formula & symmetry & theory & result & experiment \\
\hline
monoclinic ThSrBr$_6$ & C2/m & DFT-HSE06 & calculated smallest valence-to-conduction band separation at the same k-point 5.13 eV; calculated SOC-corrected band gap 4.94 eV; calculated smallest direct gap including spin–orbit coupling (SOC) 5.07 eV & - \\
monoclinic AcSrK$_2$O$_4$ & P2/m & DFT-HSE06 & calculated smallest valence-to-conduction band separation at the same k-point 0.76 eV & - \\
monoclinic C$_{12}$H$_{20}$N$_2$O$_2$ & C2/c & DFT-HSE06 & calculated smallest valence-to-conduction band separation at the same k-point 4.69 eV & - \\
monoclinic C$_{11}$H$_{12}$N$_2$O & P2$_1$ & DFT-HSE06 & calculated smallest valence-to-conduction band separation at the same k-point 4.50 eV; calculated SOC-corrected band gap 4.50 eV & - \\
triclinic KC$_2$O$_2$N$_5$ & P$\bar{1}$ & DFT-r2SCAN & calculated smallest valence-to-conduction band separation at the same k-point 2.63 eV & - \\
BiIrO4 & P21/c & DFT-HSE06 & calculated smallest valence-to-conduction band separation at the same k-point 0.43 eV & - \\
tetragonal PdTiBaAs$_2$ & I$\bar{4}$m2 & DFT-HSE06 & calculated smallest valence-to-conduction band separation at the same k-point 0.50 eV; calculated SOC-corrected band gap 0.38 eV; calculated smallest direct gap including spin–orbit coupling (SOC) 0.49 eV & - \\
rhombohedral SnHgCl$_2$ & R$\bar{3}$m & r²SCAN+rVV10 & calculated smallest valence-to-conduction band separation at the same k-point 2.27 eV; calculated SOC-corrected band gap 1.62 eV & - \\
zinc-blende cobalt(II) oxide & - & GW (G0W0@r²SCAN) & calculated smallest valence-to-conduction band separation at the same k-point 1.10 eV; calculated SOC-corrected band gap 1.05 eV; Z factor at the valence band edge 0.62; quasiparticle renormalization factor Z at the CBM 0.78 & - \\
monoclinic BeCsP & C2/m & DFT-HSE06 & calculated smallest valence-to-conduction band separation at the same k-point 2.80 eV; calculated SOC-corrected band gap 2.48 eV & - \\
triclinic KMnP$_2$O$_8$ & P$\bar{1}$ & DFT-HSE06 & calculated smallest valence-to-conduction band separation at the same k-point 1.09 eV & - \\
monoclinic Mo$_2$Br$_8$Cl & C2/m & DFT-HSE06 & calculated smallest valence-to-conduction band separation at the same k-point 0.39 eV & - \\
monoclinic N$_2$H$_8$S$_2$O$_8$ & P2$_1$/c & DFT-HSE06 & calculated smallest valence-to-conduction band separation at the same k-point 6.32 eV; calculated SOC-corrected band gap 6.30 eV & - \\
monoclinic Sn$_4$SeS$_3$ & Pm & DFT-HSE06 & calculated smallest valence-to-conduction band separation at the same k-point 1.44 eV; calculated SOC-corrected band gap 1.00 eV; calculated smallest direct gap including spin–orbit coupling (SOC) 1.40 eV & SnS0.75Se0.25 (alloy, orthorhombic, Pnma): smallest direct gap = 1.2 eV (film, UV-Vis transmission) \\
monoclinic NaKCsCl$_3$ & P2$_1$/m & DFT-HSE06 & calculated smallest valence-to-conduction band separation at the same k-point 6.06 eV; calculated SOC-corrected band gap 6.05 eV & - \\
Cd2Fe3O8 & C2 & DFT-HSE06 & calculated smallest valence-to-conduction band separation at the same k-point 1.52 eV & - \\
Fr2LiYbI6 & Fm-3m & DFT-HSE06 & calculated smallest valence-to-conduction band separation at the same k-point 1.29 eV & - \\
monoclinic ScLa$_2$Tl$_3$S$_6$ & C2/m & DFT-HSE06 & calculated smallest valence-to-conduction band separation at the same k-point 2.46 eV; calculated SOC-corrected band gap 2.02 eV; calculated smallest direct gap including spin–orbit coupling (SOC) 2.31 eV & - \\
Ag7NbS6 & Pc & DFT-HSE06 & calculated smallest valence-to-conduction band separation at the same k-point 1.76 eV; calculated SOC-corrected band gap 1.75 eV & - \\
monoclinic TaTl$_2$RbBr$_8$ & P2/m & DFT-HSE06 & calculated smallest valence-to-conduction band separation at the same k-point 1.75 eV; calculated SOC-corrected band gap 1.66 eV; calculated smallest direct gap including spin–orbit coupling (SOC) 1.70 eV & - \\
cubic Ag$_2$SO$_4$ (silver sulfate) & Fd$\bar{3}$m & DFT-HSE06 & calculated smallest valence-to-conduction band separation at the same k-point 2.83 eV; calculated SOC-corrected band gap 2.76 eV & Ag2SO4 (orthorhombic, Fddd): band gap = 3.86 eV (powder, 300 K, UV-vis-NIR diffuse reflectance) \\
SrPbZn2F8 & I-4 & DFT-r2SCAN & calculated smallest valence-to-conduction band separation at the same k-point 5.44 eV; calculated SOC-corrected band gap 5.11 eV & - \\
orthorhombic NiZnF$_4$ & Cmmm & GW (G0W0@r²SCAN) & calculated smallest valence-to-conduction band separation at the same k-point 6.97 eV; calculated SOC-corrected band gap 6.91 eV; Z factor at the valence band edge 0.73; quasiparticle renormalization factor Z at the CBM 0.82 & - \\
tetragonal PuBaRb$_2$F$_8$ & I$\bar{4}$m2 & r²SCAN+U & calculated smallest valence-to-conduction band separation at the same k-point 2.55 eV; calculated SOC-corrected band gap 2.42 eV & - \\
monoclinic BaMoO$_4$ (barium molybdate) & C2/m & DFT-HSE06 & calculated smallest valence-to-conduction band separation at the same k-point 5.40 eV; calculated SOC-corrected band gap 5.39 eV & BaMoO4 (scheelite, I41/a): optical gap = 4.5 eV (powder, ball-milled 5 h at 500 rpm, crystallite size 24 nm, UV-Vis absorption), optical gap = 4.3 eV (powder, solid-state synthesis at 900 C, crystallite size 154 nm, UV-Vis absorption) \\
orthorhombic AgAuF$_4$ (silver tetrafluoroaurate) & Fddd & DFT-HSE06 & calculated smallest valence-to-conduction band separation at the same k-point 3.10 eV; calculated SOC-corrected band gap 3.14 eV; calculated smallest direct gap including spin–orbit coupling (SOC) 3.14 eV & - \\
SrY2Te4 & P2/m & DFT-HSE06 & calculated smallest valence-to-conduction band separation at the same k-point 1.33 eV; calculated SOC-corrected band gap 1.04 eV; calculated smallest direct gap including spin–orbit coupling (SOC) 1.04 eV & - \\
C6H12Cl2CuN4O4 & P21/c & r²SCAN+rVV10 & calculated smallest valence-to-conduction band separation at the same k-point 1.47 eV & - \\
Cs3Rb3MgF8 & R-3m & DFT-HSE06 & calculated smallest valence-to-conduction band separation at the same k-point 6.32 eV; calculated SOC-corrected band gap 6.31 eV & - \\
hexagonal MoW$_3$Se$_8$ & P$\bar{6}$m2 & DFT-HSE06 & calculated smallest valence-to-conduction band separation at the same k-point 1.63 eV; calculated SOC-corrected band gap 1.34 eV; calculated smallest direct gap including spin–orbit coupling (SOC) 1.37 eV & - \\
RbAuBr4 & P21/c & DFT-HSE06 & calculated smallest valence-to-conduction band separation at the same k-point 2.53 eV; calculated SOC-corrected band gap 2.38 eV; calculated smallest direct gap including spin–orbit coupling (SOC) 2.45 eV & - \\
triclinic C$_{27}$H$_{29}$NO$_6$S & P1 & DFT-HSE06 & calculated smallest valence-to-conduction band separation at the same k-point 4.42 eV; calculated SOC-corrected band gap 4.39 eV & - \\